DFT results

Q: What does r²SCAN give for YRh4Ga3 (P4/mmm)?
A: The average volume per atom is 15 Å3/atom.

Task: estimate the r²SCAN+rVV10 result for InBi (P4/nmm).
Answer: formation enthalpy 0.0 eV per atom

Q: What does r²SCAN give for the Mg3SeS2 (01-13) surface (P-3m1)?
A: The surface energy per unit area is 0.6 J/m².

Task: estimate the r²SCAN result for the γ-Ca2GeO4 (121) surface.
Answer: surface energy per unit area 1.1 J/m²

Q: What does r²SCAN give for LaAg2Al2 (P4/nmm)?
A: The density ρ is 6.36 g/cm3, the energy above the convex hull of competing phases is 24 meV atom⁻¹, the cohesion energy is 3.75 eV per atom and the density of states at the Fermi energy is 0.60 per eV per atom.

Q: What does r²SCAN+rVV10 give for the BeGeN2 (010) surface (Pna21) (atoms: as cut)?
A: The semilocal ionization energy is 6.02 eV and the electron affinity E_ea calculated with a semilocal XC functional is 1.88 eV.

Q: What does r²SCAN give for BaPtGa (P213)?
A: The modulus of rigidity is 12 GPa and the Young's modulus of elasticity is 35 GPa.

Q: What does r²SCAN give for Sr8Cu3In4N5 (Immm)?
A: The bulk modulus is 53 GPa.

Task: estimate the the study of doping limits (r²SCAN+rVV10, against HSE06's band edges) result for ottemannite Sn2S3.
Answer: E_CBM − E_pin for n-type doping -0.08 eV and VBM-referenced Fermi energy at the hole-doping limit -0.07 eV

Task: estimate the r²SCAN result for η-Nb4Ni2C.
Answer: modulus of rigidity 97 GPa and Young's modulus of elasticity 253 GPa

Task: estimate the HSE06 result for MgMo2O7 (P21/c).
Answer: average volume per atom 16 Å3/atom
In experiments on MgMo2O7 (P21/c), the volume is 15.68 Å³/atom (diffraction).

Q: What does r²SCAN give for Fe5Ni4 (I4/mmm)?
A: The bulk modulus is 188 GPa.

Q: What does r²SCAN give for the LiNi4O5 (001) surface (C2/m)?
A: The surface energy per unit area is 1.0 J/m².

Q: What does r²SCAN give for PbYCuS3 (Pnma)?
A: The formation enthalpy is -1.3 eV per atom.

Q: What does r²SCAN give for CaCN2 (R-3m)?
A: The modulus of rigidity is 19 GPa and the Young's modulus of elasticity is 53 GPa.

Task: estimate the r²SCAN result for the Sr6BiAl(BO3)6 (3-2-12) surface (R-3) (remark: about 0.3 eV less on a face of like energy).
Answer: electron affinity E_ea calculated with a semilocal XC functional 1.17 eV and semilocal ionization energy 5.94 eV

Q: What does r²SCAN give for a dilute Ru solute in Ti8CN4 (P-4m2)?
A: The dilute heat of solution of Ru is 1.25 eV, the solution energy of Ru referenced to its chemical potential at saturation is 2.56 eV and the relaxation volume of the Ru solute is -2.7 Å³.

Q: What does a hydrogen-like model (on r²SCAN+rVV10's band mass) give for Sb on Se's site in MoSeS (P-3m1) (remark: a hydrogen-like estimate)?
A: The acceptor ionization energy is 0.10 eV and the depth ΔE of the deepest defect level from the closer of E_c and E_v is 0.10 eV.

Task: estimate the r²SCAN with independent particles and HSE06's gap, at long wavelengths result for Gd2HgS4 (Fd-3m) (gap: HSE06, wavelength: 589, thickness: 500).
Answer: long-wavelength refractive index (IPA) 2.55 and Δn(ω→0) in the IPA 0.003

Q: What does r²SCAN give for Heusler Ru2VSi?
A: The formation enthalpy is -0.6 eV per atom.

Task: estimate the r²SCAN+rVV10 result for AgV3O8 (C2/m).
Answer: magnetic moment 0.0 Bohr magnetons per atom

Task: estimate the the study of a defect (r²SCAN, against HSE06's band edges) result for the silicon interstitial in wurtzite CdTe (P63mc).
Answer: energy of formation of the defect with the Fermi energy at the gap centre, in the growth limit that favours it 2.71 eV and ΔE_f of the interstitial (E_F at mid-gap, μ of the pure element) 2.71 eV

Q: What does r²SCAN+rVV10 give for AgMnP2S6 (C2)?
A: The magnetic moment is 0.0 Bohr magnetons per atom.

Task: estimate the r²SCAN+rVV10 result for Tb5SnTe4 (I4/m) (remark: 4f moments left out).
Answer: magnetic moment 0.0 Bohr magnetons per atom

Q: What does r²SCAN give for tetragonal NaNbO3 (P4/mbm)?
A: The formation enthalpy is -2.7 eV per atom.
In the lab, NaNbO3 (orthorhombic perovskite, Pbcm) shows a formation enthalpy of -1299 kJ/mol, or -2.692 eV/atom (powder, 298 K, oxide melt solution calorimetry with thermochemical cycle).

Task: estimate the r²SCAN+U result for CuV5O12 (C2/m).
Answer: average volume per atom 10 Å3/atom

Q: What does the study of a defect (r²SCAN, against HSE06's band edges) give for the palladium interstitial in Cu2ZnGeTe4 (I-4)?
A: The energy of formation of the defect with the Fermi energy at the gap centre, in the growth limit that favours it is 1.54 eV and the ΔE_f of the interstitial (E_F at mid-gap, μ of the pure element) is 0.67 eV.

Task: estimate the r²SCAN+rVV10 result for BiSc4Te3 (P-6m2).
Answer: density ρ 6.18 g/cm3, energy above the convex hull of competing phases -1 meV atom⁻¹, cohesion energy 4.61 eV per atom and density of states at the Fermi energy 0.53 per eV per atom

Task: estimate the r²SCAN+rVV10 result for Hf3AuN (Pm-3m).
Answer: modulus of rigidity 96 GPa and Young's modulus of elasticity 247 GPa

Task: estimate the r²SCAN result for Ca5SiO4(PO4)2 (P212121).
Answer: modulus of rigidity 45 GPa and Young's modulus of elasticity 112 GPa
When Ca5SiO4(PO4)2 (silicocarnotite, Pnma) is measured, the Young's modulus is 80 GPa (sintered bulk ceramic).

Task: estimate the r²SCAN result for the C14 HfAl2 (11-23) surface.
Answer: surface energy per unit area 1.9 J/m²

Task: estimate the HSE06 result for MgGa2Te4 (I-4).
Answer: calculated direct gap E_g^dir 2.37 eV, calculated electronic band gap E_g with SOC included 1.97 eV, density ρ 4.89 g/cm3 and energy above the convex hull of competing phases -10 meV atom⁻¹